{"compound": "intermetallic MnFePtNi", "space_group": "P4mm", "system": "3 GPa", "method": "PET-OMat-S (machine-learned potential)", "remark": "not the ground state", "average volume per atom [Å³/atom]": 13.0}
{"compound": "Ge2 In2 O5", "space_group": "P-3m1", "method": "rev-vdW-DF2", "average volume per atom [Å³/atom]": 13.6}
{"compound": "La3Ni2O6", "space_group": "I4/mmm", "experiment": "volume 13.83 Å³/atom (298 K, diffraction)", "method": "DFT (PBEsol)", "average volume per atom [Å³/atom]": 13.4}
{"compound": "C7 Si2 Ti2 W3", "space_group": "R3m", "system": "[0001] axis strained uniaxially by -2%", "method": "DFT (r2SCAN)", "lattice parameter a [Å]": 3.220, "length of lattice vector c [Å]": 56.84, "volumetric mass density [g/cm^3]": 7.686, "mean distance to the closest neighbouring atom [Å]": 1.961, "shortest center-to-vertex distance in the Ti coordination polyhedron [Å]": 1.970, "largest Ti–ligand distance in the first coordination shell [Å]": 2.122}
{"compound": "tantalum tungsten molybdenum selenide TaWMo₂Se₈", "space_group": "P-6m2", "system": "+3% equibiaxial strain in (0001), other strain components zero", "method": "rev-vdW-DF2", "density of states N(E) averaged over approximately E_F ± 0.4 eV [states/eV per atom]": 0.216, "strain-induced change in total energy [meV per atom]": 23.66, "mean in-plane stress (negative in compression) [GPa]": 5.794}
{"compound": "calcium indate", "space_group": "I4/mmm", "method": "SCAN", "m_h* (harmonic average over directions) [m₀]": 1.595}
{"compound": "intermetallic Mg₂CuAl", "space_group": "P6₃/mmc", "method": "AM05", "average volume per atom [Å³/atom]": 17.3}
{"compound": "Ru7Co", "space_group": "Fm-3m", "method": "TASK", "calculated band-gap energy [eV]": 0.00}